First-principles data

MnSO₄·H₂O (C2, no. 5) by r2SCAN+U → calculated minimum direct energy gap 4.82 eV
Na3Li4Cu2Br11 (P-1) by DFT (r2SCAN) → calculated minimum direct energy gap 1.13 eV
Na5GaO4 (Pmmn) by hybrid DFT (HSE06) → calculated minimum direct energy gap 3.92 eV
Lu₂O₂(SO₄) (C2/c, no. 15) by DFT (r2SCAN) → calculated minimum direct energy gap 6.12 eV
YTeI (Pmmn, no. 59) by hybrid DFT (HSE06) → calculated minimum direct energy gap 2.09 eV
ZrOF₂ (P4/mmm, no. 123) by DFT (PBE) → calculated minimum direct energy gap 3.18 eV
magnesium telluride (MgTe) (P4₂/mnm, no. 136) by hybrid DFT (HSE06) → calculated minimum direct energy gap 3.32 eV; vs measured: MgTe (F-43m): band gap 3.6 eV
lithium manganese iron oxide (LiMnFeO₃) (C222, no. 21) by PBE+U → calculated minimum direct energy gap 1.99 eV